Compound & Symmetry & Theory & Volume [Å³ per atom] & lab value \\
\hline
FeLaGe3 & Cmmm, orthorhombic & r²SCAN & 20.2 & FeLaGe3 (I4mm): volume = 19.01 Å³/atom (295 K, diffraction) \\
TiNp2Tl2Se6 & C2/m, monoclinic & r2SCAN+rVV10 & 29.4 & - \\
BaTiSiO5 & C2/c & r²SCAN & 13.0 & - \\
C14H6Cl2F4N6 & P21/c, monoclinic & r2SCAN+rVV10 & 11.1 & - \\
CaNiPaS4 & P21/m & r²SCAN & 19.8 & - \\
AlInCa2F8 & P2/m, monoclinic & r²SCAN & 14.9 & - \\
Zn4Au3Ag2 & C2/m, monoclinic & r²SCAN & 15.8 & - \\
Rb2PdI2Cl2 & Pmm2 & r2SCAN+rVV10 & 37.2 & - \\